DFT results

1. Cd2Al2Se3Te2 (P-3m1, #164): rVV10 elastic constant C33 51.40 GPa, elastic constant C44 11.08 GPa, Poisson's ratio (Hill average) 0.297
2. delafossite CuInO2 (R-3m), +2.4% shear strain between [0001] and [1-100]: WC (remark: without LO-TO splitting) highest zone-center phonon 652 cm-1 [measured: unstrained CuInO2 (3-layer polytype, R-3m): highest zone-centre phonon = 678 cm⁻¹ (powder, Raman)]
3. HfIrGa (F-43m, #216): LDA lowest optical phonon at the zone centre (negative if imaginary) 135.4 cm⁻¹
4. MoW2Co (Ama2): HSE06 density of states within about 0.4 eV of the Fermi level 0.507 states/eV per atom, spin polarisation near the Fermi level -5.18 %, largest spin moment on one atom 2.186 μB, energy of mixing from Mo3Co and W3Co in the Pm-3n structure -6.38 meV/atom
5. Mg2GeO4 (Fd-3m, #227): PBEsol calculated smallest direct gap 3.232 eV [measured: Mg2GeO4 (spinel, Fd-3m): optical gap = 5.1 eV (film, spectroscopic ellipsometry)]
6. Pd3Pt5Ag (Imm2): SevenNet-l3i5 (machine-learned potential) formation energy -0.02 eV/atom
7. MgSc3Ir2 (P4/mmm, #123): OFR2 volume 19.0 Å³/atom
8. RbTlHfF6 (P312, #149): HSEsol calculated smallest direct gap 6.352 eV
9. Pd6CuAu2Zn3 (Cmmm), at 10 GPa: r2SCAN volume 13.9 Å³/atom
10. Rb4SnP2 (R-3m, #166): SevenNet-0 (machine-learned potential) formation energy -0.30 eV/atom
11. scheelite LuNbO4 (I41/a), -0.5% biaxial strain in the (001) plane: PET-MAD-S 1.6 (machine-learned potential) volume 11.8 Å³/atom
12. NbSi (Pnma, #62): r2SCAN-L density of states within about 0.2 eV of the Fermi level 0.561 states/eV per atom
13. YNiHgSi2 (I-4m2, #119): PBEsol density of states within about 0.2 eV of the Fermi level 0.243 states/eV per atom, shear modulus (Hill average) 54.63 GPa, Young's modulus (Hill average) 142.5 GPa, elastic constant C11 178.3 GPa, elastic constant C12 76.01 GPa, elastic constant C13 95.38 GPa
14. ordered YSc0.5In0.5N2 (Pmmm, #47): PBEsol lowest optical phonon at the zone centre (negative if imaginary) 70.50 cm⁻¹
15. Ag2HgGeSe4 (I-4): HSE06 calculated band gap 0.83 eV
16. RbTaF6 (Fm-3m, #225): PBEsol shear modulus (Hill average) 4.74 GPa, Young's modulus (Hill average) 12.80 GPa, elastic constant C11 37.67 GPa, elastic constant C12 2.63 GPa, elastic constant C44 1.12 GPa